- ordered NiGe$_{0.5}$Si$_{0.5}$ (Pmm2): DFT-PBEsol (remark: doubtful: it includes the strain energy of another functional's geometry) formation enthalpy -0.3 eV atom⁻¹
- CsCl-type BeCo: PET-OMat-S (machine-learned potential) (remark: without LO-TO splitting) highest Γ-point phonon frequency 522 cm^-1
- Sc$_3$AlO$_6$ (R3): DFT (LDA) (remark: doubtful) orientationally averaged effective hole mass (harmonic average) 1.341 m_0
- LiCrTiO4 (Imma), +0.8% biaxial strain in the (010) plane: DFT (LDA) largest local magnetic moment (spin contribution) 2.436 Bohr magnetons
- PtNi3Al4 (P4/mmm): DFT (r2SCAN) V/N 12 Å3/atom
- ordered In$_{0.5}$Ga$_{1.5}$O$_3$ (Cm): DFT-PBE V/N 12 Å3/atom
- tetradymite-type Sb$_2$SeTe$_2$, under biaxial strain of +2.25% in the (0001) plane: MACE-MPA-0+D3(BJ) (machine-learned potential) lowest zone-centre optic mode frequency (negative when imaginary) 54.03 cm^-1
- MgZn$_5$O$_6$ (Cm), under biaxial strain of -1.6% in the (001) plane: HSE06@PBE calculated band gap E$_g$ 2.8 eV
- ordered PbZr$_{0.5}$Ti$_{0.5}$O$_3$ (Pmm2): DFT-PBE (remark: doubtful) orientationally averaged effective hole mass (harmonic average) 0.541 m_0
- Pb3 S1 Se1 Te1 (P3m1): DFT-PBEsol bulk modulus K 52 GPa
- Al2B3N3P2 (Cm), at 20 GPa: SevenNet-0 (machine-learned potential) V/N 9 Å3/atom
- CsRbBr8 (Pc), on the lattice of CsRbI8: hybrid DFT (HSE06) calculated direct band gap 3.225 eV
- body-centered cubic vanadium metal, at 6 GPa: MEAM (force field) V/N 13 Å3/atom; vs experimental value: V (Im-3m) at ambient pressure: volume = 13.85 Å³/atom (diffraction)
- Al$_2$MnCu (P4/mmm): DFT-PBE net spin moment 0.5 μ_B/atom
- L12 TiZn3 (Pm-3m): WC electronic density of states near the Fermi level (within about 0.2 eV) 0.780 states/eV per atom, mean Fermi speed 3.567 10⁵ m/s
- K$_2$BiAsSnS$_6$ (P3), under biaxial strain of +3% in the (0001) plane: DFT (r2SCAN) unit cell dimension a 7.034 angstrom, cell length c 7.295 angstrom, D$_{calc}$ 3.576 g/cm^3, average nearest-neighbour interatomic distance 2.590 angstrom, shortest As nearest-neighbour distance 2.306 angstrom, longest As bond length in the first coordination shell 2.306 angstrom
- Sn3SeTe2 (C2/m), +1.6% uniaxial strain along [010]: DFT-PBEsol V/N 30 Å3/atom
- CuNi (P4/mmm): DFT (r2SCAN) electronic density of states near the Fermi level (within about 0.2 eV) 0.675 states/eV per atom, spin polarization near E$_F$ -55.29 %, largest local magnetic moment (spin contribution) 0.771 Bohr magnetons
- PdPb$_2$ (I4/mcm), under biaxial strain of +4.5% in the (001) plane: DFT-PBE electronic density of states near the Fermi level (within about 0.2 eV) 0.578 states/eV per atom, elastic strain energy 29.20 meV per atom, ⟨σ$_∥$⟩ (tension positive) 3.954 GPa
- TiSiO4 (C2): rigid-ion Morse (force field) V/N 20 Å3/atom
- TlBiSe2 (R-3m), +2% biaxial strain in the (0001) plane: SevenNet-l3i5 (machine-learned potential) elastic strain energy 3.591 meV per atom, ⟨σ$_∥$⟩ (tension positive) 0.931 GPa
- Ba3AsPO8 (R3m), +4.5% uniaxial strain along [0001]: GLLB-SC conduction-band effective mass 0.56 m_0
- SnPb4C3Ge2 (P3m1): PET-MAD-S 1.6 (machine-learned potential) (remark: without LO-TO splitting) highest Γ-point phonon frequency 544 cm^-1
- Fe$_2$CoPd (P4/mmm), under biaxial strain of -3% in the (001) plane: DFT-PBE net spin moment 1.9 μ_B/atom